DFT results

1. HfOS (No. 198), temperature: 300: Boltzmann equation in PET-MAD, on a structure that the potential relaxed and DFT didn't directionally averaged lattice contribution to the thermal conductivity at 300 K (MLFF + BTE) 8.83 W/m·K, κ_ph at 300 K along the most thermally conductive direction, from the BTE using a machine learning potential (MLP) 8.83 W/m·K, lattice thermal conductivity along the least conductive direction at 300 K (BTE, machine-learned potential) 8.83 W/m·K, ratio of κ_L along the most conductive direction to that along the least conductive at 300 K (Boltzmann transport, ML interatomic potential) 1.00, mean phonon thermal conductivity κ_ph at 300 K for isotopically pure material (Boltzmann transport, machine-learned force field) 8.91 W/m·K, MLIP-predicted mean relative line width of the phonon modes at 300 K from the Peierls-Boltzmann equation 0.77 %
2. LaAcAs2 (P4/mmm), temperature: 300: Boltzmann equation in PET-MAD, on a structure that the potential relaxed and DFT didn't directionally averaged lattice contribution to the thermal conductivity at 300 K (MLFF + BTE) 8.80 W/m·K, κ_ph at 300 K along the most thermally conductive direction, from the BTE using a machine learning potential (MLP) 8.88 W/m·K, lattice thermal conductivity along the least conductive direction at 300 K (BTE, machine-learned potential) 8.62 W/m·K, ratio of κ_L along the most conductive direction to that along the least conductive at 300 K (Boltzmann transport, ML interatomic potential) 1.03, mean phonon thermal conductivity κ_ph at 300 K for isotopically pure material (Boltzmann transport, machine-learned force field) 8.80 W/m·K, MLIP-predicted mean relative line width of the phonon modes at 300 K from the Peierls-Boltzmann equation 0.90 %
3. Ag2CoIO6 (R-3), temperature: 300: Boltzmann equation in PET-MAD, on a structure that the potential relaxed and DFT didn't directionally averaged lattice contribution to the thermal conductivity at 300 K (MLFF + BTE) 2.56 W/m·K, κ_ph at 300 K along the most thermally conductive direction, from the BTE using a machine learning potential (MLP) 2.77 W/m·K, lattice thermal conductivity along the least conductive direction at 300 K (BTE, machine-learned potential) 2.46 W/m·K, ratio of κ_L along the most conductive direction to that along the least conductive at 300 K (Boltzmann transport, ML interatomic potential) 1.13, mean phonon thermal conductivity κ_ph at 300 K for isotopically pure material (Boltzmann transport, machine-learned force field) 2.57 W/m·K, MLIP-predicted mean relative line width of the phonon modes at 300 K from the Peierls-Boltzmann equation 7.10 %
4. AlB2FeO6 (No. 149), temperature: 300, grain: 20: Boltzmann equation in PET-OMat, on a structure that the potential relaxed and DFT didn't directionally averaged lattice contribution to the thermal conductivity at 300 K (MLFF + BTE) 14.22 W/m·K, κ_ph at 300 K along the most thermally conductive direction, from the BTE using a machine learning potential (MLP) 14.23 W/m·K, lattice thermal conductivity along the least conductive direction at 300 K (BTE, machine-learned potential) 14.20 W/m·K, ratio of κ_L along the most conductive direction to that along the least conductive at 300 K (Boltzmann transport, ML interatomic potential) 1.00, mean phonon thermal conductivity κ_ph at 300 K for isotopically pure material (Boltzmann transport, machine-learned force field) 14.42 W/m·K, MLIP-predicted mean relative line width of the phonon modes at 300 K from the Peierls-Boltzmann equation 1.06 %
5. BaCuO2Rb (No. 64), temperature: 300: Boltzmann equation in PET-MAD, on a structure that the potential relaxed and DFT didn't directionally averaged lattice contribution to the thermal conductivity at 300 K (MLFF + BTE) 1.86 W/m·K, κ_ph at 300 K along the most thermally conductive direction, from the BTE using a machine learning potential (MLP) 2.01 W/m·K, lattice thermal conductivity along the least conductive direction at 300 K (BTE, machine-learned potential) 1.59 W/m·K, ratio of κ_L along the most conductive direction to that along the least conductive at 300 K (Boltzmann transport, ML interatomic potential) 1.26, mean phonon thermal conductivity κ_ph at 300 K for isotopically pure material (Boltzmann transport, machine-learned force field) 1.87 W/m·K, MLIP-predicted mean relative line width of the phonon modes at 300 K from the Peierls-Boltzmann equation 5.08 %
6. ZnIn2SnP4 (I-42m), temperature: 300: Boltzmann equation in PET-MAD, on a structure that the potential relaxed and DFT didn't directionally averaged lattice contribution to the thermal conductivity at 300 K (MLFF + BTE) 37.93 W/m·K, κ_ph at 300 K along the most thermally conductive direction, from the BTE using a machine learning potential (MLP) 37.95 W/m·K, lattice thermal conductivity along the least conductive direction at 300 K (BTE, machine-learned potential) 37.90 W/m·K, ratio of κ_L along the most conductive direction to that along the least conductive at 300 K (Boltzmann transport, ML interatomic potential) 1.00, mean phonon thermal conductivity κ_ph at 300 K for isotopically pure material (Boltzmann transport, machine-learned force field) 40.37 W/m·K, MLIP-predicted mean relative line width of the phonon modes at 300 K from the Peierls-Boltzmann equation 0.35 %
7. MgO15Zr7 (No. 9), temperature: 300: Boltzmann equation in PET-MAD, on a structure that the potential relaxed and DFT didn't directionally averaged lattice contribution to the thermal conductivity at 300 K (MLFF + BTE) 2.16 W/m·K, κ_ph at 300 K along the most thermally conductive direction, from the BTE using a machine learning potential (MLP) 2.32 W/m·K, lattice thermal conductivity along the least conductive direction at 300 K (BTE, machine-learned potential) 1.87 W/m·K, ratio of κ_L along the most conductive direction to that along the least conductive at 300 K (Boltzmann transport, ML interatomic potential) 1.24, mean phonon thermal conductivity κ_ph at 300 K for isotopically pure material (Boltzmann transport, machine-learned force field) 2.16 W/m·K, MLIP-predicted mean relative line width of the phonon modes at 300 K from the Peierls-Boltzmann equation 4.37 %
8. Ac3Al4LaO12 (No. 123), temperature: 300, grain: 20: Boltzmann equation in PET-MAD, on a structure that the potential relaxed and DFT didn't directionally averaged lattice contribution to the thermal conductivity at 300 K (MLFF + BTE) 11.14 W/m·K, κ_ph at 300 K along the most thermally conductive direction, from the BTE using a machine learning potential (MLP) 11.68 W/m·K, lattice thermal conductivity along the least conductive direction at 300 K (BTE, machine-learned potential) 10.05 W/m·K, ratio of κ_L along the most conductive direction to that along the least conductive at 300 K (Boltzmann transport, ML interatomic potential) 1.16, mean phonon thermal conductivity κ_ph at 300 K for isotopically pure material (Boltzmann transport, machine-learned force field) 11.15 W/m·K, MLIP-predicted mean relative line width of the phonon modes at 300 K from the Peierls-Boltzmann equation 1.70 %
9. O4S3Y4 (No. 38), temperature: 300: Boltzmann equation in PET-MAD, on a structure that the potential relaxed and DFT didn't directionally averaged lattice contribution to the thermal conductivity at 300 K (MLFF + BTE) 6.42 W/m·K, mean phonon thermal conductivity κ_ph at 300 K for isotopically pure material (Boltzmann transport, machine-learned force field) 6.44 W/m·K, MLIP-predicted mean relative line width of the phonon modes at 300 K from the Peierls-Boltzmann equation 1.63 %, κ_C/(κ_P + κ_C) at 300 K (phonon BTE, ML potential) 4.10 %, 4ph share of the total scattering rate of heat-carrying phonons at 300 K (phonon BTE with an ML potential) 6.2 %, Λ_50 at 300 K (phonon BTE, MLIP) 16.7 nm
10. AlCuS2 (No. 115), temperature: 300: Boltzmann equation in PET-MAD, on a structure that the potential relaxed and DFT didn't directionally averaged lattice contribution to the thermal conductivity at 300 K (MLFF + BTE) 8.92 W/m·K, κ_ph at 300 K along the most thermally conductive direction, from the BTE using a machine learning potential (MLP) 10.29 W/m·K, lattice thermal conductivity along the least conductive direction at 300 K (BTE, machine-learned potential) 6.18 W/m·K, ratio of κ_L along the most conductive direction to that along the least conductive at 300 K (Boltzmann transport, ML interatomic potential) 1.66, mean phonon thermal conductivity κ_ph at 300 K for isotopically pure material (Boltzmann transport, machine-learned force field) 8.98 W/m·K, MLIP-predicted mean relative line width of the phonon modes at 300 K from the Peierls-Boltzmann equation 3.09 %
11. BeGa2O4 (I-42d), temperature: 300: Boltzmann equation in PET-MAD, on a structure that the potential relaxed and DFT didn't directionally averaged lattice contribution to the thermal conductivity at 300 K (MLFF + BTE) 23.87 W/m·K, κ_ph at 300 K along the most thermally conductive direction, from the BTE using a machine learning potential (MLP) 25.84 W/m·K, lattice thermal conductivity along the least conductive direction at 300 K (BTE, machine-learned potential) 22.88 W/m·K, ratio of κ_L along the most conductive direction to that along the least conductive at 300 K (Boltzmann transport, ML interatomic potential) 1.13, mean phonon thermal conductivity κ_ph at 300 K for isotopically pure material (Boltzmann transport, machine-learned force field) 24.34 W/m·K, MLIP-predicted mean relative line width of the phonon modes at 300 K from the Peierls-Boltzmann equation 0.62 %
12. Al2BeGeN4 (No. 31), temperature: 300: Boltzmann equation in PET-MAD, on a structure that the potential relaxed and DFT didn't directionally averaged lattice contribution to the thermal conductivity at 300 K (MLFF + BTE) 71.35 W/m·K, κ_ph at 300 K along the most thermally conductive direction, from the BTE using a machine learning potential (MLP) 75.64 W/m·K, lattice thermal conductivity along the least conductive direction at 300 K (BTE, machine-learned potential) 64.61 W/m·K, ratio of κ_L along the most conductive direction to that along the least conductive at 300 K (Boltzmann transport, ML interatomic potential) 1.17, mean phonon thermal conductivity κ_ph at 300 K for isotopically pure material (Boltzmann transport, machine-learned force field) 77.73 W/m·K, MLIP-predicted mean relative line width of the phonon modes at 300 K from the Peierls-Boltzmann equation 0.29 %
13. Ba4K2O24Sb2Sn7 (No. 2), temperature: 300: Boltzmann equation in PET-MAD, on a structure that the potential relaxed and DFT didn't directionally averaged lattice contribution to the thermal conductivity at 300 K (MLFF + BTE) 3.34 W/m·K, κ_ph at 300 K along the most thermally conductive direction, from the BTE using a machine learning potential (MLP) 4.82 W/m·K, lattice thermal conductivity along the least conductive direction at 300 K (BTE, machine-learned potential) 1.80 W/m·K, ratio of κ_L along the most conductive direction to that along the least conductive at 300 K (Boltzmann transport, ML interatomic potential) 2.68, mean phonon thermal conductivity κ_ph at 300 K for isotopically pure material (Boltzmann transport, machine-learned force field) 3.37 W/m·K, MLIP-predicted mean relative line width of the phonon modes at 300 K from the Peierls-Boltzmann equation 1.83 %
14. Bi2Sr4Te (No. 122), temperature: 300: Boltzmann equation in PET-MAD, on a structure that the potential relaxed and DFT didn't directionally averaged lattice contribution to the thermal conductivity at 300 K (MLFF + BTE) 1.05 W/m·K, κ_ph at 300 K along the most thermally conductive direction, from the BTE using a machine learning potential (MLP) 1.08 W/m·K, lattice thermal conductivity along the least conductive direction at 300 K (BTE, machine-learned potential) 1.04 W/m·K, ratio of κ_L along the most conductive direction to that along the least conductive at 300 K (Boltzmann transport, ML interatomic potential) 1.04, mean phonon thermal conductivity κ_ph at 300 K for isotopically pure material (Boltzmann transport, machine-learned force field) 1.06 W/m·K, MLIP-predicted mean relative line width of the phonon modes at 300 K from the Peierls-Boltzmann equation 1.85 %
15. IrRhS3 (No. 148), temperature: 300: Boltzmann equation in PET-MAD, on a structure that the potential relaxed and DFT didn't directionally averaged lattice contribution to the thermal conductivity at 300 K (MLFF + BTE) 19.01 W/m·K, κ_ph at 300 K along the most thermally conductive direction, from the BTE using a machine learning potential (MLP) 20.00 W/m·K, lattice thermal conductivity along the least conductive direction at 300 K (BTE, machine-learned potential) 17.02 W/m·K, ratio of κ_L along the most conductive direction to that along the least conductive at 300 K (Boltzmann transport, ML interatomic potential) 1.18, mean phonon thermal conductivity κ_ph at 300 K for isotopically pure material (Boltzmann transport, machine-learned force field) 19.17 W/m·K, MLIP-predicted mean relative line width of the phonon modes at 300 K from the Peierls-Boltzmann equation 0.45 %
16. Ru2SnTi (No. 225), temperature: 300: Boltzmann equation in PET-MAD, on a structure that the potential relaxed and DFT didn't directionally averaged lattice contribution to the thermal conductivity at 300 K (MLFF + BTE) 24.65 W/m·K, κ_ph at 300 K along the most thermally conductive direction, from the BTE using a machine learning potential (MLP) 24.65 W/m·K, lattice thermal conductivity along the least conductive direction at 300 K (BTE, machine-learned potential) 24.65 W/m·K, ratio of κ_L along the most conductive direction to that along the least conductive at 300 K (Boltzmann transport, ML interatomic potential) 1.00, mean phonon thermal conductivity κ_ph at 300 K for isotopically pure material (Boltzmann transport, machine-learned force field) 31.41 W/m·K, MLIP-predicted mean relative line width of the phonon modes at 300 K from the Peierls-Boltzmann equation 0.24 %
17. Ga2PSb (No. 122), temperature: 300: Boltzmann equation in PET-MAD, on a structure that the potential relaxed and DFT didn't directionally averaged lattice contribution to the thermal conductivity at 300 K (MLFF + BTE) 26.17 W/m·K, κ_ph at 300 K along the most thermally conductive direction, from the BTE using a machine learning potential (MLP) 27.44 W/m·K, lattice thermal conductivity along the least conductive direction at 300 K (BTE, machine-learned potential) 23.63 W/m·K, ratio of κ_L along the most conductive direction to that along the least conductive at 300 K (Boltzmann transport, ML interatomic potential) 1.16, mean phonon thermal conductivity κ_ph at 300 K for isotopically pure material (Boltzmann transport, machine-learned force field) 27.11 W/m·K, MLIP-predicted mean relative line width of the phonon modes at 300 K from the Peierls-Boltzmann equation 0.58 %
18. CdP2Sn (No. 115), temperature: 300: Boltzmann equation in PET-MAD, on a structure that the potential relaxed and DFT didn't directionally averaged lattice contribution to the thermal conductivity at 300 K (MLFF + BTE) 20.91 W/m·K, κ_ph at 300 K along the most thermally conductive direction, from the BTE using a machine learning potential (MLP) 21.31 W/m·K, lattice thermal conductivity along the least conductive direction at 300 K (BTE, machine-learned potential) 20.13 W/m·K, ratio of κ_L along the most conductive direction to that along the least conductive at 300 K (Boltzmann transport, ML interatomic potential) 1.06, mean phonon thermal conductivity κ_ph at 300 K for isotopically pure material (Boltzmann transport, machine-learned force field) 22.39 W/m·K, MLIP-predicted mean relative line width of the phonon modes at 300 K from the Peierls-Boltzmann equation 0.46 % [lab value: CdP2Sn (chalcopyrite, I-42d): thermal conductivity 14 W/(m K) (300 K)]
19. HfO4Pb (No. 65), temperature: 300: Boltzmann equation in PET-MAD, on a structure that the potential relaxed and DFT didn't directionally averaged lattice contribution to the thermal conductivity at 300 K (MLFF + BTE) 19.43 W/m·K, κ_ph at 300 K along the most thermally conductive direction, from the BTE using a machine learning potential (MLP) 25.15 W/m·K, lattice thermal conductivity along the least conductive direction at 300 K (BTE, machine-learned potential) 15.16 W/m·K, ratio of κ_L along the most conductive direction to that along the least conductive at 300 K (Boltzmann transport, ML interatomic potential) 1.66, mean phonon thermal conductivity κ_ph at 300 K for isotopically pure material (Boltzmann transport, machine-learned force field) 19.51 W/m·K, MLIP-predicted mean relative line width of the phonon modes at 300 K from the Peierls-Boltzmann equation 1.52 %
20. AsCa2CdSb (No. 36), temperature: 300: Boltzmann equation in PET-MAD, on a structure that the potential relaxed and DFT didn't directionally averaged lattice contribution to the thermal conductivity at 300 K (MLFF + BTE) 1.70 W/m·K, κ_ph at 300 K along the most thermally conductive direction, from the BTE using a machine learning potential (MLP) 2.33 W/m·K, lattice thermal conductivity along the least conductive direction at 300 K (BTE, machine-learned potential) 1.27 W/m·K, ratio of κ_L along the most conductive direction to that along the least conductive at 300 K (Boltzmann transport, ML interatomic potential) 1.83, mean phonon thermal conductivity κ_ph at 300 K for isotopically pure material (Boltzmann transport, machine-learned force field) 1.71 W/m·K, MLIP-predicted mean relative line width of the phonon modes at 300 K from the Peierls-Boltzmann equation 1.96 %
21. Al4P4SZn (No. 160), temperature: 300, grain: 20: Boltzmann equation in PET-MAD, on a structure that the potential relaxed and DFT didn't directionally averaged lattice contribution to the thermal conductivity at 300 K (MLFF + BTE) 24.89 W/m·K, κ_ph at 300 K along the most thermally conductive direction, from the BTE using a machine learning potential (MLP) 29.66 W/m·K, lattice thermal conductivity along the least conductive direction at 300 K (BTE, machine-learned potential) 15.35 W/m·K, ratio of κ_L along the most conductive direction to that along the least conductive at 300 K (Boltzmann transport, ML interatomic potential) 1.93, mean phonon thermal conductivity κ_ph at 300 K for isotopically pure material (Boltzmann transport, machine-learned force field) 25.39 W/m·K, MLIP-predicted mean relative line width of the phonon modes at 300 K from the Peierls-Boltzmann equation 0.67 %
22. O2Ti (No. 61), temperature: 300: Boltzmann equation in PET-MAD, on a structure that the potential relaxed and DFT didn't directionally averaged lattice contribution to the thermal conductivity at 300 K (MLFF + BTE) 5.45 W/m·K, κ_ph at 300 K along the most thermally conductive direction, from the BTE using a machine learning potential (MLP) 5.66 W/m·K, lattice thermal conductivity along the least conductive direction at 300 K (BTE, machine-learned potential) 5.13 W/m·K, ratio of κ_L along the most conductive direction to that along the least conductive at 300 K (Boltzmann transport, ML interatomic potential) 1.10, mean phonon thermal conductivity κ_ph at 300 K for isotopically pure material (Boltzmann transport, machine-learned force field) 5.46 W/m·K, MLIP-predicted mean relative line width of the phonon modes at 300 K from the Peierls-Boltzmann equation 3.98 % [lab value: O2Ti (rutile, P42/mnm): thermal conductivity 8.3 W/(m K) (298 K, average over crystal directions)]
23. Pd2PtS3 (No. 131), temperature: 300: Boltzmann equation in PET-MAD, on a structure that the potential relaxed and DFT didn't directionally averaged lattice contribution to the thermal conductivity at 300 K (MLFF + BTE) 31.78 W/m·K, κ_ph at 300 K along the most thermally conductive direction, from the BTE using a machine learning potential (MLP) 38.64 W/m·K, lattice thermal conductivity along the least conductive direction at 300 K (BTE, machine-learned potential) 18.06 W/m·K, ratio of κ_L along the most conductive direction to that along the least conductive at 300 K (Boltzmann transport, ML interatomic potential) 2.14, mean phonon thermal conductivity κ_ph at 300 K for isotopically pure material (Boltzmann transport, machine-learned force field) 34.06 W/m·K, MLIP-predicted mean relative line width of the phonon modes at 300 K from the Peierls-Boltzmann equation 0.37 %
24. AlO4Ta (No. 109), temperature: 300: Boltzmann equation in PET-MAD, on a structure that the potential relaxed and DFT didn't directionally averaged lattice contribution to the thermal conductivity at 300 K (MLFF + BTE) 12.18 W/m·K, κ_ph at 300 K along the most thermally conductive direction, from the BTE using a machine learning potential (MLP) 14.53 W/m·K, lattice thermal conductivity along the least conductive direction at 300 K (BTE, machine-learned potential) 11.00 W/m·K, ratio of κ_L along the most conductive direction to that along the least conductive at 300 K (Boltzmann transport, ML interatomic potential) 1.32, mean phonon thermal conductivity κ_ph at 300 K for isotopically pure material (Boltzmann transport, machine-learned force field) 12.18 W/m·K, MLIP-predicted mean relative line width of the phonon modes at 300 K from the Peierls-Boltzmann equation 1.78 % [lab value: AlO4Ta (C2/m): thermal conductivity 3.9 W/(m K) (polycrystal, 94.5% dense, 298 K, laser flash with DSC heat capacity)]
25. BeCl2 (No. 137), temperature: 300: Boltzmann equation in PET-MAD, on a structure that the potential relaxed and DFT didn't directionally averaged lattice contribution to the thermal conductivity at 300 K (MLFF + BTE) 19.12 W/m·K, κ_ph at 300 K along the most thermally conductive direction, from the BTE using a machine learning potential (MLP) 28.42 W/m·K, lattice thermal conductivity along the least conductive direction at 300 K (BTE, machine-learned potential) 0.51 W/m·K, ratio of κ_L along the most conductive direction to that along the least conductive at 300 K (Boltzmann transport, ML interatomic potential) 55.88, mean phonon thermal conductivity κ_ph at 300 K for isotopically pure material (Boltzmann transport, machine-learned force field) 20.23 W/m·K, MLIP-predicted mean relative line width of the phonon modes at 300 K from the Peierls-Boltzmann equation 1.10 %
26. CaO4Rb6 (No. 186), temperature: 300: Boltzmann equation in PET-MAD, on a structure that the potential relaxed and DFT didn't directionally averaged lattice contribution to the thermal conductivity at 300 K (MLFF + BTE) 0.87 W/m·K, κ_ph at 300 K along the most thermally conductive direction, from the BTE using a machine learning potential (MLP) 0.95 W/m·K, lattice thermal conductivity along the least conductive direction at 300 K (BTE, machine-learned potential) 0.82 W/m·K, ratio of κ_L along the most conductive direction to that along the least conductive at 300 K (Boltzmann transport, ML interatomic potential) 1.15, mean phonon thermal conductivity κ_ph at 300 K for isotopically pure material (Boltzmann transport, machine-learned force field) 0.87 W/m·K, MLIP-predicted mean relative line width of the phonon modes at 300 K from the Peierls-Boltzmann equation 5.82 %
27. MgCo2O4 (Fd-3m), temperature: 300: Boltzmann equation in PET-MAD, on a structure that the potential relaxed and DFT didn't directionally averaged lattice contribution to the thermal conductivity at 300 K (MLFF + BTE) 73.82 W/m·K, κ_ph at 300 K along the most thermally conductive direction, from the BTE using a machine learning potential (MLP) 73.82 W/m·K, lattice thermal conductivity along the least conductive direction at 300 K (BTE, machine-learned potential) 73.82 W/m·K, ratio of κ_L along the most conductive direction to that along the least conductive at 300 K (Boltzmann transport, ML interatomic potential) 1.00, mean phonon thermal conductivity κ_ph at 300 K for isotopically pure material (Boltzmann transport, machine-learned force field) 74.70 W/m·K, MLIP-predicted mean relative line width of the phonon modes at 300 K from the Peierls-Boltzmann equation 0.39 %